Calculated properties

compound	symmetry	system	method	remark	result	experiment
VNi2Si	Fm-3m	-	DFT (PBEsol)	-	mean atomic volume 11.3 A^3/atom	-
rock-salt HfN	Fm-3m	(001)-plane biaxial strain: +0.5%	DFT (PBEsol)	-	electronic DOS in a window of about ±0.2 eV centered on the Fermi energy 0.296 states/eV per atom; average Fermi velocity 11.07 10⁵ m/s; E_strain 1.244 meV per atom; average in-plane stress (tensile positive) 3.402 GPa	-
ordered Mg0.2Zn0.8S	R3m	pressure: 16 GPa	BLYP	-	calculated min. direct gap 2.961 eV	-
NaCuTe	P4/nmm	-	DFT-LDA	-	effective mass of electrons 0.10 m_0	-
4H-SiC	P63mc	+0.75% biaxial strain in the (0001) plane	HSE06@PBE	-	calculated energy band gap 3.18 eV	unstrained SiC (4H polytype, P63mc): band gap = 3.26 eV
cubic RbNiF3	Pm-3m	-	DFT (PBE)	-	maximum site-projected spin moment 1.583 Bohr magnetons	-
Ba2SrTi3O9	P4/mmm	uniaxial [001] strain of +0.5%	DFT (PBE)	-	mean transverse strain ε_trans -0.127 %	-
Cs4Au6S5	P31m	-	DFT (PBE)	doubtful: it includes the strain energy of another functional's geometry	formation energy -0.69 eV/atom	-